formula	space group	system	theory	result	experimental value
wurtzite InN	P63mc	-1.5% uniaxial strain along [1-100]	r2SCAN	a 3.517 angstrom; c-axis lattice parameter 5.748 angstrom; density 6.877 g/cc; mean nearest-neighbor separation 2.157 angstrom; minimum first-shell distance around N 2.157 angstrom; longest N–X distance (X = first-shell neighbor) 2.171 angstrom	unstrained InN (P63mc): density = 6.88 g/cm³; unstrained InN (wurtzite, P63mc): a = 3.545, c = 5.703 Å (298 K)
NiSi2	Fm-3m	+1.2% biaxial strain in the (111) plane	r2SCAN	a 5.414 angstrom; density 4.810 g/cc; mean nearest-neighbor separation 2.327 angstrom; minimum first-shell distance around Si 2.327 angstrom; longest Si–X distance (X = first-shell neighbor) 2.350 angstrom; out-of-plane strain ε⊥ for the (111) orientation -0.750 %	unstrained NiSi2 (cubic Fm-3m): a = 5.406 Å (diffraction); unstrained NiSi2 (cubic, Fm-3m): density = 4.803 g/cm³
Cd3S2Se	Cmc2_1	-	r2SCAN	a 12.67 angstrom; lattice parameter b 7.310 angstrom; c-axis lattice parameter 6.867 angstrom; density 5.017 g/cc; mean nearest-neighbor separation 2.564 angstrom	-
Mo2C	R-3m	-	r2SCAN	a 2.978 angstrom; c-axis lattice parameter 14.49 angstrom; density 9.126 g/cc; mean nearest-neighbor separation 2.115 angstrom	Mo2C (phase not stated): density = 9.18 g/cm³ (directly measured density)
VW	Fd-3m	+0.75% biaxial strain in the (111) plane	r2SCAN	a 6.167 angstrom; density 13.30 g/cc; mean nearest-neighbor separation 2.637 angstrom; minimum first-shell distance around W 2.641 angstrom; longest W–X distance (X = first-shell neighbor) 2.680 angstrom; out-of-plane strain ε⊥ for the (111) orientation -0.915 %	-
Cr2Co	Fd-3m	-0.5% biaxial strain in the (111) plane	r2SCAN	a 6.445 angstrom; density 8.085 g/cc; mean nearest-neighbor separation 2.405 angstrom; minimum first-shell distance around Cr 2.272 angstrom; longest Cr–X distance (X = first-shell neighbor) 2.286 angstrom; out-of-plane strain ε⊥ for the (111) orientation 0.416 %	-
CaZn2AlSi	Imm2	-	r2SCAN	a 4.046 angstrom; lattice parameter b 4.123 angstrom; c-axis lattice parameter 10.92 angstrom; density 4.116 g/cc; mean nearest-neighbor separation 2.602 angstrom	-
MoN2	P-6m2	-1% biaxial strain in the (0001) plane	r2SCAN	a 2.880 angstrom; c-axis lattice parameter 3.896 angstrom; density 7.353 g/cc; mean nearest-neighbor separation 1.622 angstrom; minimum first-shell distance around Mo 2.082 angstrom; longest Mo–X distance (X = first-shell neighbor) 2.082 angstrom	-
InB4NAs4	R3m	-	r2SCAN	a 3.414 angstrom; c-axis lattice parameter 42.16 angstrom; density 5.521 g/cc; mean nearest-neighbor separation 1.974 angstrom; minimum first-shell distance around B 1.541 angstrom; longest B–X distance (X = first-shell neighbor) 2.087 angstrom	-
MgNiP	P-6m2	-	r2SCAN	a 3.729 angstrom; c-axis lattice parameter 3.680 angstrom; density 4.270 g/cc; mean nearest-neighbor separation 2.379 angstrom	-
NaSe	P63/mmc	-	r2SCAN	a 4.652 angstrom; c-axis lattice parameter 10.76 angstrom; density 3.360 g/cc; mean nearest-neighbor separation 2.725 angstrom	a = 4.685, c = 10.53 Å (Li2O2 type, X-ray diffraction), density = 3.35 g/cm³ (Li2O2 type)
CeSnO4	P4/mmm	-	HSE06	a 3.704 angstrom; c-axis lattice parameter 5.259 angstrom; density 7.430 g/cc; mean nearest-neighbor separation 2.244 angstrom; minimum first-shell distance around Ce 2.314 angstrom; longest Ce–X distance (X = first-shell neighbor) 2.314 angstrom	-
CoPdAg2In	P3m1	-	r2SCAN	a 4.287 angstrom; c-axis lattice parameter 5.727 angstrom; density 9.036 g/cc; mean nearest-neighbor separation 2.670 angstrom; minimum first-shell distance around In 2.784 angstrom; longest In–X distance (X = first-shell neighbor) 3.169 angstrom	-
Ti3Mo2Pt	P4/mmm	-	r2SCAN	a 3.176 angstrom; c-axis lattice parameter 9.311 angstrom; density 9.383 g/cc; mean nearest-neighbor separation 2.716 angstrom; minimum first-shell distance around Ti 2.702 angstrom; longest Ti–X distance (X = first-shell neighbor) 3.176 angstrom	-
IrNiCu2	P4mm	-	r2SCAN	a 2.620 angstrom; c-axis lattice parameter 7.006 angstrom; density 13.05 g/cc; mean nearest-neighbor separation 2.513 angstrom	-
CsAgO2	C2/c	-	HSE06	a 7.211 angstrom; lattice parameter b 9.972 angstrom; c-axis lattice parameter 5.833 angstrom; density 4.541 g/cc; mean nearest-neighbor separation 2.243 angstrom; lattice parameter β (conventional cell) 108.0 degrees	-